Simulation summary

CuO2 in Immm, orthorhombic
functional: HSE06
cell volume per atom: 10.3 Å³/atom
lab value: CuO2 (Fmmm): volume = 18.93 Å³/atom (diffraction)

Ba2RbO6At in R-3, rhombohedral
functional: BEEF-vdW
cell volume per atom: 19.3 Å³/atom